First-principles data

## InSbSe3 (R3m), sheet, 2 layers
MACE-MPA-0+D3(BJ) (machine-learned potential) results
cleavage energy: 0.37 J/m²

## MnNiP (Pnma), (010) surface, 5.2 Å film
DFT (LDA) results
net moment: 1.14 μB per atom

## m-gallium telluride
PBE0@PBE results
theoretical band gap: 1.92 eV
expt.: band gap 1.8 eV (layered, 0 K)

## Cd3Zn2S5 (Cm), (010) surface, 4.0 Å film
r2SCAN+D3(BJ) results
electron affinity: 3.59 eV

## rock-salt barium oxide (0 0 1), 14.0 Å slab
DFT (PBE) results
electron affinity: 1.02 eV
expt.: BaO (Fm-3m): electron affinity 0.57 eV (powder, quoted from Tsou and Hensley)

## Ga3AlAs2Sb2 (#156), neutral Sb vacancy defect (site 2 of 2), supercell of 32 atoms
DFT (LDA) results
mean outward shift of the defect site's first shell of neighbours: -0.288 Å
largest shift of a host atom: 0.544 Å

## 2H-molybdenum ditelluride (#194), neutral Mo self-interstitial, supercell of 24 atoms
rev-vdW-DF2 results
theoretical gap between filled and empty levels: 0.000 eV

## thallium gallium telluride (#140)
DFT (LDA) results
remark: doubtful: it includes the strain energy of another functional's geometry
energy of formation: -0.28 eV per atom

## Ag2Au3In5 (#6)
DFT (r2SCAN) results
remark: doubtful: the cell and its end members may not have kept one structure
energy of mixing from AgIn and AuIn in the Pm structure: -29.16 meV/atom

## InGaAl2Sb4 (R3m)
DFT (PBEsol) results
bulk modulus: 50 GPa

## AlIn3O6 (R3)
MACE-MPA-0 (machine-learned potential) results
volume: 11.9 Å³ per atom

## ordered Al0.5Ga0.5Cl3 (#5)
PBE+D4 results
hole mass (harmonic mean over directions): 1.676 m_e

## Pd3PtTe4 (10-10) (#164), 7.2 Å slab
DFT (r2SCAN) results
work function: 4.78 eV

## ZnO (F-43m)
DFT (PBE) results
lattice constant a: 4.618 Å
density: 5.488 g/cm³
mean distance to the nearest neighbour: 2.000 Å
shortest distance between two atoms: 2.000 Å
expt.: a = 4.47 Å (zinc-blende); ZnO (P63mc): density 5.66 g/cm³ (300 K)

## SnPbSTe (0 1 0) (#8), 6.6 Å slab
hybrid DFT (HSE06) results
ionization potential: 4.71 eV

## ordered InSe0.75S0.25 (#12), 2D sheet, 1 monolayer
DFT (LDA) results
remark: doubtful
electron affinity: 4.78 eV

## rutile GeO2 (P42/mnm), (001) surface, 7.2 Å film
DFT (r2SCAN) results
surface energy: 2.45 J/m²

## Nb3SnSe6S2, sheet
WC results
density of states within about 0.4 eV of the Fermi level: 0.499 states/eV per atom

## InGaS2 (P-3m1), neutral S-on-Ga antisite, under +0.75% of biaxial strain in the (0001) plane, 32-atom cell, from the pure elements
DFT (LDA) results
remark: doubtful: it includes the strain energy of another functional's geometry
defect formation energy: 2.13 eV

## ordered NiSi0.5Ge0.5 (0 1 0) (#26), 5.7 Å slab
DFT (r2SCAN) results
remark: doubtful: it includes the strain energy of another functional's geometry
surface energy: 2.14 J/m²

## PbSO3 (P21/m), (010) surface, 8.1 Å film
HSE06@PBE results
theoretical smallest direct gap: 3.698 eV

## divanadium carbide (10-10) (#164), 12.4 Å slab
DFT (PBE) results
density of states within about 0.2 eV of the Fermi level: 0.750 states/eV per atom

## HgSnCO (11-20) (#160), 14.5 Å slab
DFT (r2SCAN) results
electron affinity: 5.12 eV

## SnGeBi2Sb2Se8, 2D sheet
DFT (PBEsol) results
remark: doubtful
work function: 5.49 eV